[PBEsol] Y₂MnNiO₆ (P6̄m2): largest spin moment on one atom = 2.942 μB; vs expt.: Y2MnNiO6 (P21/c): ordered moment = 3.12 μB (for Mn, 10 K, neutron powder diffraction)
[r2SCAN] KCoMnF₆ (Imma): largest spin moment on one atom = 3.820 μB
[PBE] cesium manganese triiodide (P6₃/mmc), biaxial ε_∥ = -2.4%, (0001) plane: largest spin moment on one atom = 4.217 μB, energy relative to the unstrained cell = 4.228 meV/atom, mean in-plane stress, positive in tension = -0.662 GPa; vs expt.: unstrained CsMnI3 (P63/mmc): ordered moment = 3.7 μB (powder, for Mn, neutron diffraction)
[PBEsol] CdMnS2 (Cm), +2.4% uniaxial strain along [100]: largest spin moment on one atom = 4.272 μB, energy relative to the unstrained cell = 1.886 meV/atom, uniaxial stress, positive in tension = 1.158 GPa